DFT results

Formula  Space group  observed  Functional  Result
ZrNb2Ga  Cmcm  -  r²SCAN  mean atoms-in-molecules (AIM) basin volume for Zr 16.6 Å^3; mean atoms-in-molecules (AIM) basin volume for Nb 17.9 Å^3; mean atoms-in-molecules (AIM) basin volume for Ga 22.3 Å^3
NiZnSi  Pnma  -  r²SCAN  DOS at EF 0.28 per eV per atom
TiTa2S6  C2/m  -  r2SCAN+rVV10  C11 54.5 GPa; C12 21.0 GPa; C13 49.8 GPa; C22 173 GPa; C23 25.4 GPa; C33 81.8 GPa
D019 MoCo3  P63/mmc  -  r²SCAN  absolute value of eQV_zz/h at the cobalt nucleus 34.3 MHz; highest pure quadrupole resonance frequency of cobalt 7.13 MHz
La6NiGe2S14  P3  -  r²SCAN  electric field gradient Vzz at Ni 0.65 ×10²¹ V/m²; EFG asymmetry (Ni) 0.00; absolute value of eQV_zz/h at the nickel nucleus 2.55 MHz; highest pure quadrupole resonance frequency of nickel 1.28 MHz
K2NpPuBr8  P-1  -  r2SCAN+U  magnitude of the spin contribution to the neptunium magnetic moment in the presence of SOC 3.63 μB; magnitude of the spin contribution to the plutonium magnetic moment in the presence of SOC 4.63 μB; total spin mag. moment incl. SO coupling 8.74 μB per formula unit
Ba3Ta2Se8  P2  -  HSE06  calculated band gap 0.97 eV
Sb5O7I  P-62c  Sb5O7I (P21/c): volume = 19.20 Å³/atom (diffraction)  r2SCAN+rVV10  cell volume per atom 19.3 A^3/atom
Cr2NiRu  P4/mmm  -  r²SCAN  electric field gradient Vzz at Cr -0.60 ×10²¹ V/m²; EFG asymmetry (Cr) 0.20; absolute value of eQV_zz/h at the chromium nucleus 2.18 MHz; highest pure quadrupole resonance frequency of chromium 1.10 MHz; electric field gradient Vzz at Ni 0.69 ×10²¹ V/m²; EFG asymmetry (Ni) 0.00
NbFeB4  Pbam  -  r²SCAN  electric field gradient Vzz at Nb -2.05 ×10²¹ V/m²; EFG asymmetry (Nb) 0.82; absolute value of eQV_zz/h at the niobium nucleus 15.9 MHz; highest pure quadrupole resonance frequency of niobium 2.50 MHz; electric field gradient Vzz at Fe -0.77 ×10²¹ V/m²; EFG asymmetry (Fe) 0.40
La4Pt2Au  I41/amd  -  r²SCAN  Au 5d orbital occupancy per atom 9.5; band center ε_5d − EF of occupied Au states -5.11 eV
MgAu5Zn6  Immm  -  r²SCAN  ħω_p 6.97 eV; root mean square (RMS) electron velocity on the Fermi surface 11.4 ×10⁵ m/s; ρ0 × λ 12.2 ×10⁻¹⁶ Ω m²; lowest free-carrier plasma energy 6.86 eV; ωp,max 7.11 eV; ρλ product along the best axis 11.8 ×10⁻¹⁶ Ω m²
La2O2(CN2)  P6_3/mmc  -  r²SCAN  O 2p orbital occupancy per atom 4.7; centroid of the occupied O 2p PDOS (E_VBM = 0) -1.67 eV; N 2p orbital occupancy per atom 3.9; centroid of the occupied N 2p PDOS (E_VBM = 0) -2.59 eV
SrPt2Zn9  I4_1/amd  -  r²SCAN  electric field gradient Vzz at Sr 0.26 ×10²¹ V/m²; EFG asymmetry (Sr) 0.00; absolute value of eQV_zz/h at the strontium nucleus 1.91 MHz; highest pure quadrupole resonance frequency of strontium 0.318 MHz
Sr4InAl3  Pmm2  -  r²SCAN  Sr-4d N(EF) per eV per Sr atom 0.54; In-5s N(EF) per eV per In atom 0.017; In-5p N(EF) per eV per In atom 0.83; Al-3p N(EF) per eV per Al atom 0.84
As2OS2  P1  -  r2SCAN+rVV10  mean atoms-in-molecules (AIM) basin volume for As 18.1 Å^3; mean atoms-in-molecules (AIM) basin volume for O 13.9 Å^3; mean atoms-in-molecules (AIM) basin volume for S 26.6 Å^3
Mg2PtCu  Fm-3m  -  r²SCAN  ħω_p 7.79 eV; root mean square (RMS) electron velocity on the Fermi surface 10.8 ×10⁵ m/s; ρ0 × λ 8.91 ×10⁻¹⁶ Ω m²
Rh3S8  R-3  -  r²SCAN  reflectance (λ = 450 nm) 44 %; reflectance (λ = 550 nm) 41 %; reflectance (λ = 633 nm) 46 %; reflectance (λ = 650 nm) 47 %
YCuS2  Pnma  -  r2SCAN + SOC  energy separation of the spin-split valence bands 0.00 meV; valence-band spin-splitting coefficient α 0.00 eV Å; conduction-electron spin splitting 0.00 meV; spin-splitting parameter α of the conduction band 0.00 eV Å
CaPdCuSi2  I-4m2  -  r²SCAN  Si–Si nearest-neighbor distance 2.37 Å; first-neighbor distance r(Cu–Si) 2.42 Å; first-neighbor distance r(Pd–Si) 2.42 Å; first-neighbor distance r(Ca–Si) 3.15 Å
Cu3Ti(PO4)4  Pm  -  r²SCAN  magnetic moment per atom 0.00 μB per atom
Y8AuSb3Te4  R-3m  -  r2SCAN+rVV10  magnetic moment per atom 0.06 μB per atom
Fr2Tl3Pb  C2/c  -  r²SCAN  Tl 6s orbital occupancy per atom 1.6; band center ε_6s − EF of occupied Tl states -5.81 eV; Tl 6p orbital occupancy per atom 1.8; band center ε_6p − EF of occupied Tl states -2.21 eV; Pb 6s orbital occupancy per atom 1.7; band center ε_6s − EF of occupied Pb states -8.04 eV
ScCo6Ga6  Immm  -  r²SCAN  electric field gradient Vzz at Sc -1.10 ×10²¹ V/m²; EFG asymmetry (Sc) 0.32; absolute value of eQV_zz/h at the scandium nucleus 5.85 MHz; highest pure quadrupole resonance frequency of scandium 1.24 MHz
CdAl2GeO6  C2/c  -  HSE06  calculated band gap 4.05 eV
Np3HfZr2N6  C2/m  -  r²SCAN  absolute value of eQV_zz/h at the zirconium nucleus 3.68 MHz; highest pure quadrupole resonance frequency of zirconium 1.10 MHz
CaAg3In3  Pmmn  -  r²SCAN  electric field gradient Vzz at Ca -0.28 ×10²¹ V/m²; EFG asymmetry (Ca) 0.42; absolute value of eQV_zz/h at the calcium nucleus 0.277 MHz; highest pure quadrupole resonance frequency of calcium 0.058 MHz
ScHfZr2P4  P2/m  -  r²SCAN  unscreened Drude plasma frequency ħω_p 5.38 eV; minimum principal-axis bare plasma energy ħω_p,min 5.17 eV; lowest plasmon frequency 18.83 eV; opaque-surface solar absorptance α_sol 45 %; luminous transmittance of a 10 nm thick film 44 %; hyperbolic spectral bandwidth Δ(ħω) 0.00 eV
ZrMn12  C2  -  r²SCAN  calculated band gap 0.00 eV
Zr4Ru7P6  Im-3m  -  r²SCAN  electric field gradient Vzz at Zr 18.2 ×10²¹ V/m²; EFG asymmetry (Zr) 0.00; absolute value of eQV_zz/h at the zirconium nucleus 77.6 MHz; highest pure quadrupole resonance frequency of zirconium 23.3 MHz; electric field gradient Vzz at P 1.05 ×10²¹ V/m²; EFG asymmetry (P) 0.00
NiPd3Sb12  R-3  -  r2SCAN+rVV10  maximum ρλ over the transport axes 20.3 ×10⁻¹⁶ Ω m²
Na2NpN3  C2/m  -  r2SCAN shifted to the HSE06 gap  calculated excess of the optical onset over the energy gap 0.10 eV; direct optical absorption onset E_onset at 10 μm⁻¹ 2.34 eV; α at 589 nm (direct transitions only) 0.00 per μm; ideal PCE at 0.5 μm absorber thickness (direct transitions only) 18.3 %